DFT results

PBEsol predicts that GaAl4N5 [R3m] (remark: without LO-TO splitting) has a highest zone-center phonon frequency of 837 cm⁻¹. r²SCAN gives Cu2CdPbS2Se2 [#5] (remark: without LO-TO splitting) a highest zone-center phonon frequency of 280 cm⁻¹. vdW-DF-cx gives Zr2Se3Te [P3m1] a density of states within about 0.2 eV of the Fermi level of 0.222 states/eV per atom. r2SCAN+rVV10 predicts that BaSrC2O6 [P21/m] has a formation energy of -2.49 eV per atom. PBEsol predicts that AlHfZn4 [#191] (remark: doubtful: two programs disagree under PBEsol) has a lowest optical phonon at the zone centre (negative if imaginary) of 92.65 cm⁻¹. PET-OMat-S (machine-learned potential) gives bismuth oxyselenide [#139] (sheared by +2.4% between the [100] and [001] axes) an energy relative to the unstrained cell of 0.305 meV/atom and a shear stress of 0.215 GPa. r²SCAN gives Zr4NiCu3 [#123] a density of states within about 0.2 eV of the Fermi level of 1.211 states/eV per atom. r²SCAN gives Hf2ZnN [#194] (under an applied pressure of 3 GPa) a lattice constant a of 3.203 Å, a lattice constant c of 13.72 Å, a density of 11.89 g/cm³, a mean distance to the nearest neighbour of 2.386 Å, a shortest distance from Zn to its first shell of neighbours of 2.870 Å and a longest distance from Zn to its first shell of neighbours of 3.203 Å. PBEsol gives Ag2CdZn3Ga2S8 [#1] a mean electronic relative permittivity of 6.653 and a long-wavelength refractive index (mean over directions) of 2.579. r2SCAN+rVV10 gives lutetium orthovanadate [#63] a volume of 14.0 Å³ per atom. Experimentally, LuVO4 (I41/amd) has a volume of 12.80 Å³/atom (298 K, diffraction). PBEsol gives AgTeS [#1] a transverse speed of sound in a polycrystal of 1.418 km/s and an elastic Debye temperature of 162.4 K. PET-OMAD-S (machine-learned potential) predicts that TaVSn2 [I4mm] (at 1 GPa) has a volume of 20.3 Å³ per atom.